Task: estimate the HSE06@PBE result for NbTaK2O6 (No. 123) (sheared by +3% between the [110] and [001] axes).
Answer: calculated band gap 3.5 eV
Measurements on unstrained KTa0.5Nb0.5O3 (alloy) find a band gap of 3.6 eV.

Q: What does PBE give for Al2AsN (Cm) (remark: doubtful: it includes the strain energy of another functional's geometry)?
A: The ΔHf is -0.7 eV atom⁻¹.

Task: estimate the PBEsol result for cubic SrHfO3 (Pm-3m).
Answer: calculated band gap 3.7 eV
When it is measured, the band gap is 6.1 eV (cubic perovskite).

Q: What does PBE give for Ga4Zn4NiNd2 (No. 123)?
A: The ΔHf is -0.4 eV atom⁻¹.

Q: What does GW (G0W0@PBE) give for HfS2 (No. 205)?
A: The calculated band gap is 1.1 eV.
Measurements on HfS2 (1T layered, P-3m1) find a band gap of 2.0 eV.

Task: estimate the r2SCAN result for W3Mo5 (C2) (+2.4% biaxial strain in the (001) plane).
Answer: longest W bond length in the first coordination shell 2.804 Å and perpendicular strain ε⊥ along the (001) normal -2.021 %

Q: What does PBEsol give for cubic VSrO3 (No. 221)?
A: The unit cell dimension a is 3.816 Å, the ρ is 5.575 g/cm³ and the mean distance to the closest neighbouring atom is 2.066 Å.
As measured, VSrO3 (Pm-3m) has a = 3.842 Å (cubic perovskite, powder X-ray diffraction).

Q: What does r2SCAN give for Ti3N2O3 (No. 8) (+0.5% equibiaxial strain in (010))?
A: The calculated band gap is 2.0 eV.